Simulation summary

crystal & symmetry & system & method & remark & result & experiment \\
\hline
SrCaRu2O6 & P4/mmm & - & PBE & doubtful & density of states within about 0.2 eV of the Fermi energy 0.463 states/eV per atom; largest atomic spin magnetic moment 1.202 Bohr magnetons & - \\
ordered W0.75Mo0.25C & Imm2 & +0.75% axial strain in the [100] direction & optB88-vdW & - & density of states within about 0.2 eV of the Fermi energy 0.160 states/eV per atom & - \\
eta carbide (Fe2C) & - & +3% equibiaxial strain in (100), other strain components zero & BLYP & - & density of states within about 0.2 eV of the Fermi energy 0.848 states/eV per atom; degree of spin polarisation around EF -55.77 %; largest atomic spin magnetic moment 1.699 Bohr magnetons & - \\
ordered Ge1.5Si0.5C & P3m1 & - & PBEsol & - & density of states within about 0.2 eV of the Fermi energy 0.252 states/eV per atom & - \\
calcium copper oxychloride & I4/mmm & - & PBE & - & density of states within about 0.2 eV of the Fermi energy 0.118 states/eV per atom & - \\
Fe2Pd3Ag3 & P4mm & constrained to the Fe2Co3Ag3 lattice & PBEsol & - & density of states within about 0.2 eV of the Fermi energy 1.162 states/eV per atom; largest atomic spin magnetic moment 3.184 Bohr magnetons & - \\
PbWN2Se2 & P4mm & - & r2SCAN & - & density of states within about 0.2 eV of the Fermi energy 0.295 states/eV per atom & - \\
Cs2CuF6 & Fm-3m & - & PW91 & - & density of states within about 0.2 eV of the Fermi energy 0.595 states/eV per atom; degree of spin polarisation around EF 99.99 %; largest atomic spin magnetic moment 0.485 Bohr magnetons & - \\
Na2PtGeO4 & P-3m1 & - & PBEsol & - & density of states within about 0.2 eV of the Fermi energy 0.508 states/eV per atom & - \\
NiZnSn2 & P-3m1 & under 5 GPa pressure & PBE & - & density of states within about 0.2 eV of the Fermi energy 0.358 states/eV per atom; mean Fermi speed 9.323 10⁵ m/s & - \\
Hf2Nb & P-3m1 & - & r2SCAN & - & density of states within about 0.2 eV of the Fermi energy 0.844 states/eV per atom & - \\
cobalt(II) selenide & P63/mmc & - & PBE & - & density of states within about 0.2 eV of the Fermi energy 0.903 states/eV per atom & - \\
AgAu2In & F-43m & - & PBEsol & - & density of states within about 0.2 eV of the Fermi energy 0.269 states/eV per atom; mean Fermi speed 13.28 10⁵ m/s & - \\
L10 CoPt & P4/mmm & - & PBE & - & density of states within about 0.2 eV of the Fermi energy 1.054 states/eV per atom; mean Fermi speed 3.899 10⁵ m/s; degree of spin polarisation around EF -62.56 %; largest atomic spin magnetic moment 1.832 Bohr magnetons & ordered moment = 1.7 μB (for Co, on a powder) \\
L12 Pd3Fe & Pm-3m & - & PBEsol & - & density of states within about 0.2 eV of the Fermi energy 0.901 states/eV per atom; mean Fermi speed 2.964 10⁵ m/s; degree of spin polarisation around EF -46.17 %; largest atomic spin magnetic moment 3.247 Bohr magnetons & ordered moment = 2.73 μB (AuCu3 type, for Fe, literature value, atomic order possibly incomplete) \\
NiCoB2 & P21/m & -1.5% uniaxial deformation along [100], cell otherwise fixed & vdW-DF & - & density of states within about 0.2 eV of the Fermi energy 0.481 states/eV per atom & - \\
ZrTaAlC & P-3m1 & constrained to the TiTaAlC lattice & PBE & - & density of states within about 0.2 eV of the Fermi energy 0.344 states/eV per atom & - \\
LiAg2O6 & P321 & - & PBE & - & density of states within about 0.2 eV of the Fermi energy 0.811 states/eV per atom & - \\
Ti3Co3GeSi2 & P-6 & +2.4% uniaxial deformation along [1-100], cell otherwise fixed & LDA & - & density of states within about 0.2 eV of the Fermi energy 0.833 states/eV per atom; elastic strain energy 7.261 meV/atom; axial stress under uniaxial loading (tensile positive) 7.481 GPa & - \\
delta-WN & P-6m2 & -2.25% biaxial strain in the (0001) plane, other dimensions held & PBEsol & - & density of states within about 0.2 eV of the Fermi energy 0.473 states/eV per atom; mean Fermi speed 7.613 10⁵ m/s; elastic strain energy 30.10 meV/atom; average in-plane normal stress (+ tensile, − compressive) -22.21 GPa & - \\
AuO2 & Cmcm & - & PBEsol & - & density of states within about 0.2 eV of the Fermi energy 0.756 states/eV per atom & - \\
BiRuO3 & R3c & - & LAK & doubtful: it relaxed to a cell whose proportions differ from the given one's by over 8% & density of states within about 0.2 eV of the Fermi energy 0.689 states/eV per atom & - \\
bcc Fe & Im-3m & started as bcc & TPSS & - & density of states within about 0.2 eV of the Fermi energy 0.993 states/eV per atom; mean Fermi speed 3.722 10⁵ m/s; degree of spin polarisation around EF 20.67 %; largest atomic spin magnetic moment 2.392 Bohr magnetons & ordered moment = 2.175 μB (α, for Fe, 300 K, spin moment) \\
PbGeO2Te & I4mm & - & PBE & doubtful: it relaxed to a cell whose proportions differ from the given one's by over 8% & density of states within about 0.2 eV of the Fermi energy 0.493 states/eV per atom & - \\
hcp zinc & P63/mmc & - & PBE & - & density of states within about 0.2 eV of the Fermi energy 0.280 states/eV per atom; mean Fermi speed 11.59 10⁵ m/s; directionally averaged bare plasma frequency 9.375 eV; bare in-plane plasma frequency ωp,ab 8.553 eV; intraband plasma frequency ωp (E ∥ c) 10.83 eV; bulk resistivity × MFP, directional mean 7.819 10⁻¹⁶ Ω m² & plasma energy = 10.01 eV, plasma energy = 10 eV \\
Hf2PtZn & P4mm & - & PBE & - & density of states within about 0.2 eV of the Fermi energy 0.593 states/eV per atom; mean Fermi speed 3.942 10⁵ m/s & - \\
SiGe & P63/mmc & - & RPBE & - & density of states within about 0.2 eV of the Fermi energy 0.357 states/eV per atom; mean Fermi speed 11.87 10⁵ m/s; relative energy vs. the sphalerite-type polymorph 350.8 meV/atom & - \\
CdZnO2 & P4mm & on the lattice of CdSnO2 & vdW-DF-C09 & doubtful: it relaxed to a cell whose proportions differ from the given one's by over 8% & density of states within about 0.2 eV of the Fermi energy 0.141 states/eV per atom & - \\
Mn2AlSb & P21 & constrained to the Mn2AlAs lattice & LAK & - & density of states within about 0.2 eV of the Fermi energy 0.449 states/eV per atom; degree of spin polarisation around EF -16.65 %; largest atomic spin magnetic moment 2.690 Bohr magnetons & - \\
AgGaSSe & - & nanosheet & r2SCAN & - & density of states within about 0.2 eV of the Fermi energy 0.665 states/eV per atom & - \\
Hf3Mn & P4/mmm & - & r2SCAN & - & density of states within about 0.2 eV of the Fermi energy 1.126 states/eV per atom; mean Fermi speed 2.968 10⁵ m/s & - \\
CaGeP2 & P3m1 & - & r2SCAN & doubtful & density of states within about 0.2 eV of the Fermi energy 0.189 states/eV per atom & - \\